Calculated properties

Compound & Space group & Case & Functional & Remark & Result & expt. \\
\hline
(11-20)-oriented Al2NP surface & R3m, no. 160 & 8.6 Å thick film & DFT-HSE06 & - & computed minimum vertical band gap 1.803 eV & - \\
AlBN2 & - & O_N (next to 2 B) in a sheet, substitution level 1/16 & DFT-HSE06 & doubtful & total magnetization of the cell 1 μ_B & - \\
hafnium nitride & P6_3/mmc, no. 194 & biaxially strained by -3% in the (0001) plane & DFT-PBE & - & density of states N(E) averaged over approximately EF ± 0.4 eV 0.275 states/eV per atom & - \\
Bi3SbS2Te4 & Cm & - & r2SCAN+rVV10 & - & average volume per atom 31.4 A^3/atom & - \\
ordered BiSbSe0.5S1.5Te & - & neutral v_Te (next to 2 Bi and 4 Sb) in a sheet, supercell size: 20 atoms & WC & doubtful & work function φ 4.92 eV & - \\
ZrRuNiSi2 (zirconium ruthenium nickel silicide) & I-4m2, no. 119 & - & SevenNet-0 (machine-learned potential) & - & lowest Γ-point phonon frequency excluding acoustic modes (imaginary reported as negative) 114.6 1/cm & - \\
LaBiO2I2 & - & As_Bi in a sheet, substitution level 1/4 & HSE06@PBE & - & computed largest energy gap near the Fermi level 3.064 eV; computed HOMO-LUMO energy gap ΔEHL 3.064 eV & - \\
ruthenium & - & - & DFT-PBEsol & - & average volume per atom 13.5 A^3/atom & volume = 13.55 Å³/atom (diffraction) \\